Computed values

Calculations on B48 C2 Mg2 Si1 in #21 with hybrid DFT (HSE06) yield a calculated band gap of 2.24 eV.
With hybrid DFT (HSE06), we obtain for Ba1 Cl8 Cs6 in #225 a calculated band gap of 6.20 eV.
Calculations on Co1 Mo1 Ni1 S4 in #122 with r2SCAN+rVV10 yield a calculated band gap of 0.00 eV.
Calculations on P3 Re2 Ru1 Zn2 in #62 with r2SCAN+rVV10 yield a calculated band gap of 0.00 eV.
With DFT (r2SCAN), we obtain for TiCrC2 in P63/mmc a calculated band gap of 0.00 eV.
With hybrid DFT (HSE06), we obtain for Mg1 O3 Si1 in #12 a calculated band gap of 6.63 eV. When Mg1 O3 Si1 (enstatite, Pbca) is measured, the band gap is 8.8 eV (300 K, normal-incidence specular reflectance).
With r2SCAN+rVV10, we obtain for AlTaWO7 in Cc a calculated band gap of 3.21 eV.
Calculations on Zn3FeO4 in P-4m2 with r2SCAN+U yield a calculated band gap of 0.09 eV.
Calculations on F1 Se2 Y1 in #63 with r2SCAN+rVV10 yield a calculated band gap of 0.06 eV.
With hybrid DFT (HSE06), we obtain for As12 Si17 in #216 a calculated band gap of 0.91 eV.
Calculations on γ-CuBr in #216 with hybrid DFT (HSE06) yield a calculated band gap of 2.20 eV. Experiment gives it a band gap of 2.94 eV (cubic, 300 K, direct).
Calculations on CaMnO(AsO4) in C2/c with hybrid DFT (HSE06) yield a calculated band gap of 3.16 eV.
With GW (G0W0@HSE06), we obtain for In3As5F12 in P63mc (start: HSE06) a calculated band gap of 4.05 eV.
With DFT (r2SCAN), we obtain for Na2TcPb in F-43m (no spin) a calculated band gap of 0.00 eV.
Calculations on Al1 La3 O12 Sc3 Y1 in #1 with hybrid DFT (HSE06) yield a calculated band gap of 6.01 eV.
With DFT (r2SCAN), we obtain for Fe4 Lu1 Si2 in #65 a calculated band gap of 0.00 eV.
With r2SCAN+U, we obtain for Mg4 Mo2 O9 in #15 a calculated band gap of 1.45 eV.
With DFT (r2SCAN), we obtain for C1 N2 Si1 in #31 a calculated band gap of 1.95 eV.
Calculations on Al2 Mg1 S4 in #7 with r2SCANh yield a calculated band gap of 4.97 eV. Measurements on Al2 Mg1 S4 (Pnma) find an optical gap of 4.33 eV (at 13 K, by optical absorption, on a single crystal).
With DFT (r2SCAN), we obtain for Ba6 Ni2 O9 in #47 a calculated band gap of 0.00 eV.
Calculations on NdMn2GeSi in I4mm with DFT (r2SCAN) (remark: 4f levels left out) yield a calculated band gap of 0.00 eV.
Calculations on Mg2PdPt in P4/mmm with DFT (r2SCAN) yield a calculated band gap of 0.00 eV.
Calculations on AlNbN2 in P63/mmc with hybrid DFT (HSE06) yield a calculated band gap of 1.47 eV.
Calculations on Sr2SBr2 in R-3m with hybrid DFT (HSE06) yield a calculated band gap of 4.63 eV.
With r2SCAN+rVV10, we obtain for O6 Sn2 Ta1 in #14 a calculated band gap of 0.99 eV.
With r2SCAN+U, we obtain for Mg4VO5 in C2/m a calculated band gap of 2.65 eV.
Calculations on Al1 As2 Cu3 in #194 with r2SCAN+rVV10 yield a calculated band gap of 0.00 eV.
Calculations on ordered Ba₀.₅Sr₁.₅TiTcO₆ in #123 with hybrid DFT (HSE06) yield a calculated band gap of 2.52 eV.
With DFT (r2SCAN), we obtain for Ba3RhSe5 in P21/c a calculated band gap of 0.00 eV.
With DD-RSH-CAM with spin-orbit coupling, we obtain for O8 Ti3 Zn2 in #81 a calculated band gap of 7.11 eV.
Calculations on Ba3 K2 Nb2 O13 Re2 in #63 with hybrid DFT (HSE06) yield a calculated band gap of 0.00 eV.
Calculations on SrCaS2 in R-3m with hybrid DFT (HSE06) yield a calculated band gap of 3.41 eV.